- Cd3MgS2Se2 (No. 65), +0.5% uniaxial strain along [010]: DFT (r2SCAN) E_strain 0.128 meV/atom, tension-positive uniaxial stress 0.498 GPa
- lead iron tantalate (No. 123), -3.6% biaxial strain in the (110) plane: LDA+U (remark: not the ground state) largest local magnetic moment (spin contribution) 4.188 μ_B [measured: unstrained Pb2FeTaO6 (alloy, R3m): ordered moment = 3.08 μB (for Fe, 10 K, neutron powder diffraction)]